First-principles data

GGA-PBEsol predicts that Pt4Ti3 (I4/mmm, tetragonal) has a formation energy of -0.82 eV per atom. GGA-PBEsol gives Na2BaS2 (P-3m1) a formation energy of -1.50 eV per atom. TPSS predicts that CuGeSb (P213, cubic) (remark: doubtful) has a density of states within about 0.4 eV of the Fermi level of 0.438 states/eV per atom. GGA-PBEsol predicts that Ir3MoRu3Ti (P4mm, tetragonal) has an elastic constant C33 of 459.7 GPa, an elastic constant C44 of 227.2 GPa, a Poisson's ratio (Hill average) of 0.272, a longitudinal speed of sound in a polycrystal of 6.014 km/s, a transverse speed of sound in a polycrystal of 3.364 km/s and an elastic Debye temperature of 462.5 K. GGA-PBEsol predicts that FrKBr2 (R-3m) has an electron effective mass of 0.34 electron masses. Experimentally, LiNb3O8 (P21/c) at ambient pressure has a band gap of 3.76 eV (powder, diffuse reflectance). DD-RSH-CAM gives LiNb3O8 (Cm) (at 2 GPa) a calculated smallest direct gap of 5.132 eV. r²SCAN predicts that foordite (tin niobate) (-3.6% uniaxial strain along [100]) has a lowest optical phonon at the zone centre (negative if imaginary) of 60.82 cm⁻¹, a mean electronic relative permittivity of 6.270 and a long-wavelength refractive index (mean over directions) of 2.504. mBJ gives Pb3Se4Sr (Cmmm, orthorhombic) (remark: doubtful) a hole mass (harmonic mean over directions) of 0.176 m_e. HSEsol predicts that Mo3V6W (Amm2, orthorhombic) has a density of states within about 0.4 eV of the Fermi level of 0.789 states/eV per atom and an energy of mixing from V3W2 and V3Mo2 in the I4/mmm structure of 0.781 meV/atom. AM05 gives Zr6CN5 (R32) a density of states within about 0.4 eV of the Fermi level of 0.596 states/eV per atom. HLE16 gives GaGeO3 (P-31m) a mean electronic relative permittivity of 3.369, a long-wavelength refractive index (mean over directions) of 1.835 and a birefringence (extraordinary less ordinary index) of 0.052. GGA-PBEsol predicts that B2Cr2In (Cmmm, orthorhombic) has a volume of 10.6 Å³ per atom. GGA-PBEsol predicts that In3N8Sc5 (Pmmm, orthorhombic) (remark: doubtful) has a mean electronic relative permittivity of 10.24, a mean lattice thermal conductivity at 300 K of 12.14 W/(m K), a mean lattice thermal conductivity at 300 K with a single isotope of each element of 12.14 W/(m K) and a long-wavelength refractive index (mean over directions) of 3.200. GGA-PBEsol predicts that As2HgNa2Rb2 (R-3m, rhombohedral) has an electron effective mass of 0.23 electron masses. PET-MAD-S 1.6 (machine-learned potential) predicts that AsGa2In3P4 (R3m, rhombohedral) has a lowest optical phonon at the zone centre (negative if imaginary) of 38.91 cm⁻¹, a mean lattice thermal conductivity at 300 K of 21.28 W/(m K), a lattice thermal conductivity across the c axis at 300 K of 23.61 W/(m K) and a mean lattice thermal conductivity at 300 K with a single isotope of each element of 21.49 W/(m K). GGA-PBEsol gives scandium sesquiselenide (Sc2Se3) (R-3c, rhombohedral) an electron effective mass of 1.01 electron masses. r²SCAN gives barium hexafluoronickelate(IV) (BaNiF6) (R-3, rhombohedral) (remark: doubtful) a hole mass (harmonic mean over directions) of 5.605 m_e. OFR2 predicts that AlGaN2V4 (P-6m2, hexagonal) has a density of states within about 0.2 eV of the Fermi level of 0.733 states/eV per atom. In experiments on AgCu (amorphous), the density is 9.75 g/cm³ (metallic glass). r²SCAN gives AgCu (P4/mmm, tetragonal) a density of 9.875 g/cm³, a mean distance to the nearest neighbour of 2.713 Å, a lattice constant a of 2.771 Å, a lattice constant c of 3.754 Å and a mean distance from the Ag site to its 12 nearest neighbours of 2.733 Å. LDA predicts that Ga3InSe4Te2 (Cm, monoclinic) has a hole mass (harmonic mean over directions) of 0.644 m_e. r2SCAN+SOC predicts that Br2ClF4ILi4 (Amm2, orthorhombic) has an electron effective mass of 2.19 electron masses. GGA-PBEsol predicts that AgAu3Ta4Zr4 (I4mm, tetragonal) has a lowest optical phonon at the zone centre (negative if imaginary) of 58.58 cm⁻¹. GGA-PBEsol predicts that Ag2CdSiS3Te (Cm) (remark: without LO-TO splitting) has a highest zone-center phonon of 491 cm⁻¹. In the lab, unstrained AgTaO3 (perovskite type) shows a density of 9.244 g/cm³ (X-ray cell volume). r²SCAN gives silver tantalate (AgTaO3) (C2/m, monoclinic) (-0.8% biaxial strain in the (010) plane) a lattice constant a of 9.447 Å, a lattice constant b of 8.417 Å, a lattice constant c of 7.157 Å, a density of 7.882 g/cm³, a mean distance to the nearest neighbour of 1.954 Å and a shortest distance from O to its first shell of neighbours of 1.807 Å. mBEEF gives Au2RhSc (P4/mmm, tetragonal) (remark: doubtful) a mean Fermi velocity of 4.874 10⁵ m/s. GGA-PBEsol predicts that TiAuIn (F-43m) has a bulk modulus of 119 GPa. GGA-PBEsol gives CaNa4Sb2 (R-3m, rhombohedral) (remark: without LO-TO splitting) a highest zone-center phonon of 216 cm⁻¹. r²SCAN gives CaS2Se2Zn3 (Amm2, orthorhombic) (remark: without LO-TO splitting) a highest zone-center phonon of 332 cm⁻¹. rVV10 predicts that GeS2Sn (Pm, monoclinic) (remark: doubtful: the gap is so narrow that the bands may be inverted) has an electron effective mass of 0.25 electron masses. WC gives Ta2C (P-31m) a density of states within about 0.2 eV of the Fermi level of 0.356 states/eV per atom. PBEsol+SOC gives B2Co3Y (P6/mmm, hexagonal) (on the lattice of ScCo3B2) a density of states within about 0.2 eV of the Fermi level of 0.525 states/eV per atom and a largest spin moment on one atom of 0.000 μB. HSE06+D3 predicts that YTeI (Pmmn) has a density of 4.850 g/cm³, a mean distance to the nearest neighbour of 3.036 Å, a lattice constant a of 4.332 Å, a lattice constant b of 6.091 Å, a lattice constant c of 8.912 Å and a mean distance from the Te site to its 4 nearest neighbours of 3.061 Å.